SrClF in F-43m, no. 216
functional: HSE06@PBE
calculated VBM–CBM gap: 7.73 eV

NiAs-type SnIr, +0.8% biaxial strain parallel to (0001)
functional: PBEsol
lattice strain perpendicular to the (0001) planes: -0.670 %

CdK4Sb2 in R-3m, no. 166
functional: PET-MAD-S 1.6 (machine-learned potential)
softest optical mode frequency at q = 0 (negative if unstable): 24.98 cm⁻¹

ZrGeC2 in P3m1, no. 156
functional: HSE06
calculated direct gap Eg,dir: 2.005 eV

antifluorite Li2Se in Fm-3m, no. 225, +2% biaxial strain parallel to (111)
functional: PET-OMat-S (machine-learned potential)
volume: 18.5 Å^3/atom
lab value: unstrained Li2Se (Fm-3m): volume = 18.05 Å³/atom (diffraction)

Nowotny–Juza ZnLiAs, -1% biaxial strain parallel to (001)
functional: HSE06@PBE
calculated VBM–CBM gap: 1.59 eV
lab value: unstrained ZnLiAs (F-43m): band gap = 1.5 eV (direct)

antifluorite Li2Te in Fm-3m, +1.2% uniaxial strain along [111]
functional: PET-OMAD-S+D3(BJ) (machine-learned potential)
energy relative to the unstrained structure: 0.499 meV/atom
uniaxial stress σ (positive in tension): 0.627 GPa

ordered Ga0.5Sc0.5N in P3m1, no. 156
functional: PET-OMat-S (machine-learned potential)
lattice thermal conductivity at 300 K, averaged over x, y and z: 45.96 W/(m·K)
κph(300 K) perpendicular to the c axis: 54.48 W/(m·K)
c-axis κ_lat at 300 K: 28.90 W/(m·K)
mean κ_lat of the monoisotopic crystal at T = 300 K: 47.60 W/(m·K)